| Formula | Symmetry | System | Theory | Remark | Result | measured |
|---|---|---|---|---|---|---|
| rhombohedral Sn2HfS6 | R-3 | pressurized to 2 GPa | r2SCAN+rVV10 | - | calculated bandgap energy 0.75 eV | - |
| hexagonal Cu3Ta4 | P6/mmm | - | r2SCAN | - | calculated bandgap energy 0.00 eV | - |
| monoclinic ordered CuZn0.5Cd0.5VO4 | C2/m | - | HSE06 | - | calculated bandgap energy 2.34 eV | - |
| orthorhombic VTiCSi | Pmm2 | - | PET-MAD-S 1.6 (machine-learned potential) | doubtful: the cell is unstable against strain in DFT | isotropic shear modulus μ (Hill approximation) 70.68 GPa; isotropic Young's modulus in the Voigt–Reuss–Hill (VRH) scheme 184.3 GPa; ν_H 0.304; longitudinal wave velocity of the polycrystalline aggregate 7.419 km/s; transverse sound velocity v_t of the polycrystalline aggregate 3.939 km/s; Debye temperature from elastic constants 562.4 K | - |
| trigonal TlLiS | P3m1 | under +2.25% shear between [0001] and [1-100] | HSEsol | - | calculated min. direct gap 2.477 eV | - |
| orthorhombic tin monoxide | Pmn21 | under +3.6% shear between [100] and [001] | r2SCAN+rVV10 | - | average distance from each atom to its closest neighbor 2.118 Å; d_min(O–first shell) 2.118 Å; maximum distance from O to its first-shell neighbors 2.133 Å | - |
| monoclinic NiTa | P21/m | - | PBEsol | - | average distance from the Ta site to its 14 nearest neighbors 2.842 Å | - |
| tetragonal Rh2LaBaGe2 | P4mm | - | PBEsol | - | in-plane ρλ product 25.93 10⁻¹⁶ Ω m²; ρλ along the c-axis 45.50 10⁻¹⁶ Ω m²; ν_H 0.227; longitudinal wave velocity of the polycrystalline aggregate 3.369 km/s; transverse sound velocity v_t of the polycrystalline aggregate 2.002 km/s; Debye temperature from elastic constants 232.3 K | - |
| In3AlAs2P2 | Cmm2 | - | HSE06 | - | maximum zone-centre vibrational frequency of the computational cell 388.3 cm-1 | - |
| rhombohedral Tl4CdSb4Te | R3m | - | PBEsol | - | volume 36.4 Å^3/atom | - |
| orthorhombic AgYSrSe3 | Cmcm | - | r2SCAN | - | formation enthalpy -1.75 eV/atom | - |
| trigonal Al2TiSr3O9 | P-3m1 | - | r2SCAN | - | formation enthalpy -3.06 eV/atom | - |
| TaVB4 | P6/mmm | 2 + 2 superlattice | HISS+SOC | - | calculated bandgap energy 0.00 eV | - |
| tetragonal Cu2MgGeSe4 | I-42m | - | GW (G₀W₀@HSE06) | - | calculated min. direct gap 1.280 eV | - |
| AgCl | P63/mmc | - | WC | - | volume 19.7 Å^3/atom | AgCl (Fm-3m): volume 21.33 Å³/atom (diffraction) |
| tetragonal ordered MgSi0.5Ge0.5As2 | I-4 | - | PBEsol | - | B_0 60 GPa | - |